Simulation summary

The (11-20) surface of ordered InAs0.5P0.5 [#156] (8.4 Å film) was studied in PBE0@PBE, where its calculated direct band gap equals 2.488 eV.
Within hybrid DFT (HSE06), a (11-20) slab of CaMg2Bi2 (about 10 Å thick) is found to have a calculated direct band gap of 1.078 eV.
A sheet of orthorhombic GeS [Pnma] (3 layers) was studied in DFT (PBE), where its calculated direct band gap equals 1.400 eV. When bulk GeS (Pnma) is measured, the smallest direct gap is 1.6 eV (single crystal, room-temperature absorption).
Within DFT (LDA), a sheet of CdI2-type MgI2 [P-3m1] (3 layers) is found to have a calculated direct band gap of 3.630 eV.
Within PBE+D3, the (11-20) surface of ordered In0.5Ga0.5Sb [#156] (4.5 Å film) is found to have a calculated direct band gap of 1.343 eV. In the lab, bulk In0.5Ga0.5Sb (alloy, F-43m) shows a band gap of 0.34 eV.
The (11-20) surface of AgCuBr2 [R3m] (8.4 Å film) was studied in DFT (PBE), where its calculated direct band gap equals 0.991 eV.
A sheet of Sb2SeTe2 [R3m] (3 layers) was studied in r2SCAN+D4, where its calculated direct band gap equals 0.189 eV. Experimentally, bulk Sb2SeTe2 (alloy, R-3m) has a band gap of 0.42 eV (98 K, FTIR).
A (11-20) slab of ordered Cd0.5Zn0.5S (about 8 Å thick (on the ordered crystal's own axes), with Se for the outermost S) was studied in HSE06@PBE, where its calculated direct band gap equals 3.132 eV.
Within HSE06@PBE, the (0 0 1) surface of ordered Rb0.5Li0.5F [#15] (11.6 Å film) is found to have a calculated direct band gap of 7.089 eV.
Within HSE06@PBE, the (11-20) surface of MgZnO2 [R3m] (8.1 Å film) is found to have a calculated direct band gap of 3.766 eV. As measured, MgZnO2 (alloy, P63mc) has a band gap of 4.5 eV (film).
The (11-20) surface of Al3As2Sb [#156] (8.3 Å film) was studied in HSE06@PBE, where its calculated direct band gap equals 1.776 eV.
Within hybrid DFT (HSE06), a 2D form of Ge2SiH (with Br for the outermost H) is found to have a calculated direct band gap of 1.442 eV.
Within DFT (LDA), ordered GeS0.5Se0.5 [#11] is found to have a calculated direct band gap of 0.987 eV. Experimentally, GeS0.5Se0.5 (alloy, Pnma) has a smallest direct gap of 1.38 eV (polarised absorption and photoreflectance).
Within PBEsol+D3, InTe [#194] is found to have a calculated direct band gap of 0.203 eV. Experimentally, InTe (P63/mmc) has a band gap of 2.1 eV (film, 1 layer, scanning tunnelling spectroscopy).
Within PBE+D3(BJ), a 2D form of YSbI6 [#146] (2 layers) is found to have a calculated direct band gap of 2.674 eV.
Within HSEsol, the (11-20) surface of Al4PAs2Sb [#160] (10.2 Å film) is found to have a calculated direct band gap of 1.448 eV.
B1 PbTe was studied in GLLB-SC, where its calculated direct band gap equals 1.512 eV. In experiments on it, the smallest direct gap is 0.32 eV (rocksalt, 300 K).
Within HSE06@PBE, the (10-10) surface of ordered Ge0.75Si0.25 [#186] (13.9 Å film, hydrogen-capped) is found to have a calculated direct band gap of 1.224 eV.
The (110) surface of zinc-blende SiGe [F-43m] (4.0 Å film, hydrogen-capped) was studied in hybrid DFT (HSE06), where its calculated direct band gap equals 2.967 eV.
Within HSE06@PBE, the (11-20) surface of SnGeSeTe [#160] (4.2 Å film) is found to have a calculated direct band gap of 1.339 eV.
Within rVV10, a sheet of SnBiSbTe4 [R3m] (1 layer) is found to have a calculated direct band gap of 0.834 eV.
Within PBE0@PBE, a 2D form of SnPtS4 [#10] (2 layers) is found to have a calculated direct band gap of 2.856 eV.
The (0 1 0) surface of monoclinic NaOH (15.2 Å film) was studied in PBE+D4, where its calculated direct band gap equals 2.572 eV.
Within DFT (r2SCAN), the (0 1 0) surface of TaVO5 [#11] (3.7 Å film) is found to have a calculated direct band gap of 2.288 eV.
Within hybrid DFT (HSE06), the (11-20) surface of ordered AlP0.6As0.4 [#160] (3.9 Å film) is found to have a calculated direct band gap of 2.945 eV.
wurtzite GaSb [#186] was studied in DFT (PBEsol) (remark: doubtful: the gap is so narrow that the bands may be crossed or inverted), where its calculated direct band gap equals 0.020 eV. Measurements on GaSb (P63mc) find a band gap of 0.84 eV (nanostructure, monochromated valence EELS onset).
Within PBE0@PBE, AlHfN2F [P-6m2] is found to have a calculated direct band gap of 3.894 eV.
orthorhombic CsPbBr3 [Pnma] was studied in hybrid DFT (HSE06), where its calculated direct band gap equals 3.820 eV.
Within HSE06@PBE, the (11-20) surface of MgHgZnTe3 [P3m1] (6.7 Å film) is found to have a calculated direct band gap of 2.255 eV.
The (110) surface of GeSiO4 [C2221] (10.0 Å film) was studied in PBE0@PBE, where its calculated direct band gap equals 6.543 eV.
The (11-20) surface of InGaNAs [R3m] (7.4 Å film) was studied in PW91, where its calculated direct band gap equals 0.674 eV.
Within HSE06+D3(BJ), the (1 1 0) surface of sphalerite (ZnS) (7.6 Å film) is found to have a calculated direct band gap of 3.723 eV. In experiments on bulk ZnS (zincblende, F-43m), the band gap is 3.54 eV (300 K, direct).